Computed values

crystal; space group; system; functional; remark; result; experiment
KMnTe₂; I4̄m2, tetragonal; -; DFT (LDA); -; "N(E) within ~0.2 eV of EF 0.430 states/eV per atom; average vF 3.760 10⁵ m/s; spin polarization around the Fermi energy 81.96 %; highest spin magnetic moment among all atomic sites 3.703 μB"; -
Ti₅Fe; P4/mmm, tetragonal; -; DFT (PBEsol); -; "N(E) within ~0.2 eV of EF 1.204 states/eV per atom; Hill shear modulus 53.06 GPa; Young's modulus (Voigt–Reuss–Hill average) 140.6 GPa; stiffness matrix element C11 248.5 GPa; stiffness matrix element C12 73.00 GPa; stiffness matrix element C13 100.6 GPa"; -
MgTi₃N; Pm3̄m, cubic; -; hybrid DFT (HSE06); -; N(E) within ~0.2 eV of EF 0.464 states/eV per atom; -
MoAl; P6₃/mmc, hexagonal; lattice parameters set to TaAl values; MS2; -; "N(E) within ~0.2 eV of EF 0.677 states/eV per atom; average vF 5.701 10⁵ m/s"; -
TiTaAuC; R3m; -; r²SCAN+rVV10; -; "N(E) within ~0.2 eV of EF 0.309 states/eV per atom; average vF 3.032 10⁵ m/s; Drude ħω_p (rms average over x, y and z) 2.440 eV; free-carrier plasma energy in the ab plane 2.753 eV; c-axis Drude plasma frequency 1.647 eV; direction-averaged ρλ 30.86 10⁻¹⁶ Ω m²"; -
TiTaMoAl; F4̄3m, cubic; -; DFT (r2SCAN); doubtful: the average over energy may be far from the value at the Fermi level itself, and can even change the other way; N(E) within ~0.2 eV of EF 0.281 states/eV per atom; -
LaAgGa2; R-3m; -; AM05; -; "N(E) within ~0.2 eV of EF 0.469 states/eV per atom; average vF 5.381 10⁵ m/s"; -
Cu₂CdPbS₄; I4̄2m, tetragonal; -; MS0; -; N(E) within ~0.2 eV of EF 0.194 states/eV per atom; -
Hf₃CO₂; Immm, orthorhombic; (001) biaxial strain, ε = -2%; SCAN; -; N(E) within ~0.2 eV of EF 0.258 states/eV per atom; -
LaYRhNi; Amm2; -; hybrid DFT (HSE06); -; "N(E) within ~0.2 eV of EF 0.558 states/eV per atom; average vF 4.544 10⁵ m/s"; -
MoPt2Au2; P-3m1; -; HISS; -; N(E) within ~0.2 eV of EF 0.519 states/eV per atom; -
MnGe; P6/mmm, hexagonal; lattice parameters set to MnSn values; optB88-vdW+SOC; -; "N(E) within ~0.2 eV of EF 0.560 states/eV per atom; highest spin magnetic moment among all atomic sites 2.512 μB; largest single-atom μ_orb (magnitude) 0.030 μB"; unstrained MnGe (B20 cubic, P213): ordered moment = 1.83 μB (for Mn, 10 K, neutron powder diffraction)
NbSiP; P4/nmm, tetragonal; -; BLYP; -; N(E) within ~0.2 eV of EF 0.268 states/eV per atom; -
Heusler ScCu2In; Fm-3m; +2% biaxial strain in the (001) plane; hybrid DFT (HSE06); -; "N(E) within ~0.2 eV of EF 0.288 states/eV per atom; average vF 7.310 10⁵ m/s; strain energy Es 4.915 meV atom⁻¹; average of the two in-plane principal stresses (tension taken as positive) 2.272 GPa"; -
TaAu₃; P4/mmm, tetragonal; -; WC; -; "N(E) within ~0.2 eV of EF 0.543 states/eV per atom; average vF 6.539 10⁵ m/s"; -
MoSi2-type Au₂Al; -; (110) biaxial strain, ε = +2%; r²SCAN+SOC; -; "N(E) within ~0.2 eV of EF 0.221 states/eV per atom; average vF 12.01 10⁵ m/s; average of the two in-plane principal stresses (tension taken as positive) 2.797 GPa"; -